Calculated properties

formula  space group  system  theory  result  measured
O₆SnWZn  P-31c, trigonal  -  DFT-r2SCAN  electron effective mass 1.40 m_e  -
Li3YSc2Te6  C2/m  -  r²SCAN+rVV10  Y 4d orbital occupancy per atom 1.9; Sc 3d orbital occupancy per atom 1.6; centroid of the occupied Sc 3d PDOS (E_VBM = 0) -2.25 eV; Te 5s orbital occupancy per atom 1.8; centroid of the occupied Te 5s PDOS (E_VBM = 0) -10.67 eV; Te 5p orbital occupancy per atom 4.8  -
Tutton salt K₂Ni(SO₄)₂·6H₂O  -  -  r²SCAN+U  V/N 10.3 Å^3/atom  -
CaMg₂Sr₄  R-3m, rhombohedral  -  DFT-r2SCAN  V/N 42.9 Å^3/atom  -
ordered Ba₀.₈Sr₀.₂Zn  P4/mmm, tetragonal  -  DFT-r2SCAN  absorption cross section per particle volume (C_abs/V) for a small sphere immersed in water, 400 to 700 nm 39 μm²/μm³; absorption cross section per particle volume (C_abs/V) for a small sphere immersed in water, 700 to 1350 nm 7.7 μm²/μm³  -
Co₂Ga₄Sc₃  C2/m, monoclinic  -  DFT-r2SCAN  logarithmic derivative of the magnetic moment with respect to volume 1.78; bulk modulus 89.8 GPa  -
Gd₂MoO₆  I-42m, tetragonal  -  DFT-HSE06  theoretical VBM–CBM gap 4.94 eV  Gd2MoO6 (C2/c): band gap 3.28 eV (powder, absorption edge from reflection spectrum)
Pd6P  P21/c  -  DFT-r2SCAN  real part of the dielectric function at 633 nm -6.5; absorptive part ε2 of the complex permittivity for 633 nm light 18  -
Al₂Ge₄La₃  C2/m, monoclinic  -  DFT-r2SCAN  stiffness matrix element C44 17.2 GPa; stiffness matrix element C55 32.6 GPa; stiffness matrix element C66 50.9 GPa; stiffness matrix element C15 7.6 GPa; stiffness matrix element C25 3.0 GPa; stiffness matrix element C35 -5.6 GPa  -
NbRuTa₂  P4/mmm, tetragonal  -  DFT-r2SCAN  CIE L* 80; redness (a*) 1; color parameter b* 3; C* (CIELAB color) 3  -
Ag₂Ca₈Pd₃  Cmmm, orthorhombic  -  DFT-r2SCAN  interband contribution to ε2 at 3 eV 2.8; interband contribution to ε2 at 5 eV 3.1  -
ordered ScPtGa₀.₅Al₁.₅  Cm, monoclinic  -  DFT-r2SCAN  scandium 3d density of states at the Fermi energy per eV per scandium atom 0.66; platinum 5d density of states at the Fermi energy per eV per platinum atom 0.14; gallium 4s density of states at the Fermi energy per eV per gallium atom 0.019; gallium 4p density of states at the Fermi energy per eV per gallium atom 0.24; aluminum 3p density of states at the Fermi energy per eV per aluminum atom 0.24  -
La2Al17  R-3m  -  DFT-r2SCAN  reflectivity for light of wavelength 450 nm 79 %; reflectivity for light of wavelength 550 nm 81 %; reflectivity for light of wavelength 633 nm 82 %; reflectivity for light of wavelength 650 nm 82 %  -
La₂Pt₄SbSn₃  P-4m2, tetragonal  -  DFT-r2SCAN  average atomic basin volume of lanthanum from Bader analysis 23.0 Å^3; average atomic basin volume of platinum from Bader analysis 25.3 Å^3; average atomic basin volume of tin from Bader analysis 19.8 Å^3; average atomic basin volume of antimony from Bader analysis 22.0 Å^3  -
SrGeN2  P21/c  -  DFT-r2SCAN  V/N 15.2 Å^3/atom  -
Bi₂S₆ScTl₃  C2/m, monoclinic  -  r²SCAN+rVV10  average Tl Bader charge 0.61 e; average Bi Bader charge 1.37 e; average Sc Bader charge 1.87 e; average S Bader charge -1.07 e  -
Ag₂AuSe₄Sn  I-42m, tetragonal  -  r²SCAN+rVV10  formation energy from the elements -0.14 eV atom⁻¹  -
Cr₂GaSe₈V₂  Imm2, orthorhombic  -  DFT-HSE06  theoretical minimum direct energy gap 0.27 eV  -
C₈H₇BF₃K  Pca2₁, orthorhombic  -  r²SCAN+rVV10  electric field gradient Vzz at K 2.19 ×10²¹ V/m²; EFG asymmetry (K) 0.07; magnitude of the K quadrupole coupling constant 3.19 MHz; highest-frequency K NQR line 1.60 MHz; electric field gradient Vzz at B -1.82 ×10²¹ V/m²; EFG asymmetry (B) 0.08  -
NiCO3  R-3c  -  r²SCAN+U  electric field gradient Vzz at O 12.0 ×10²¹ V/m²; EFG asymmetry (O) 0.98; magnitude of the O quadrupole coupling constant 7.45 MHz; highest-frequency O NQR line 1.98 MHz  -
InIr₅Nb₄  P4/mmm, tetragonal  iridium-193 Mössbauer spectra  DFT-r2SCAN  mean IS (vs. metallic Ir) 0.79 mm/s  -
AlCrCu₂O₄  P-3m1, trigonal  -  r²SCAN+U  Pugh's ratio B/G 2.48; P-wave velocity VP 7.14 km s⁻¹; vt 3.66 km s⁻¹; average sound velocity 4.09 km s⁻¹; Debye temperature 559 K; κph,min 1.7 W/(m·K)  -
TiTcPtGa  F-43m  -  DFT-r2SCAN  V/N 14.5 Å^3/atom  -
Ge₂InRh₃  P6₃/mmc, hexagonal  -  DFT-r2SCAN  formation energy from the elements -0.49 eV atom⁻¹  -
Al₂SiZr  I-4m2, tetragonal  -  DFT-r2SCAN  bulk modulus K 117 GPa  -
TaOI2Cl  C2/m  -  r²SCAN + spin-orbit coupling  hole-band spin splitting 0.00 meV; valence-band spin-splitting constant 0.00 eV Å; spin-orbit-induced spin splitting in the conduction band 0.00 meV; linear spin-splitting coefficient of the conduction band 0.00 eV Å  -
C18H14MnN8O4  P-1  -  r²SCAN+rVV10  N 2p orbital occupancy per atom 3.6; centroid of the occupied N 2p PDOS (E_VBM = 0) -4.68 eV; H 1s orbital occupancy per atom 0.6; centroid of the occupied H 1s PDOS (E_VBM = 0) -6.25 eV  -
F₆K₂LiZn  Fm-3m, cubic  -  DFT-r2SCAN  λ_dip (reflectance) 650 nm; reflectivity at the dip 0.0 %  -
ordered W₀.₈Mo₀.₂  I4/m, tetragonal  -  DFT-r2SCAN  bare conduction-electron plasma energy Ep 7.34 eV; lowest plasmon energy ħω_pl 10.47 eV; solar absorptance of an opaque sample 38 %; light transmittance τv of a 10 nm layer 16 %; bandwidth of hyperbolic dispersion 0.00 eV; mean interband ε″ (800–2500 nm) 21  -
Sc5RhIr4  P4/mmm  -  DFT-r2SCAN  elastic shear modulus 75.6 GPa; elastic modulus 198 GPa; Poisson ratio 0.31; density ρ 11 g/cc; bulk modulus 175 GPa; universal elastic anisotropy index 0.07  -
BiIrO₈Zn₂  Cmmm, orthorhombic  -  DFT-r2SCAN  solar absorptance of an opaque sample 65 %; light transmittance τv of a 10 nm layer 45 %; bandwidth of hyperbolic dispersion 0.00 eV; mean interband ε″ (800–2500 nm) 10  -
Ca₂Fe₂₂O₃₃  P1, triclinic  -  r²SCAN+U  stiffness matrix element C24 10.7 GPa; stiffness matrix element C25 -1.3 GPa; stiffness matrix element C26 2.5 GPa; stiffness matrix element C34 3.0 GPa; stiffness matrix element C35 3.2 GPa; stiffness matrix element C36 -1.4 GPa  -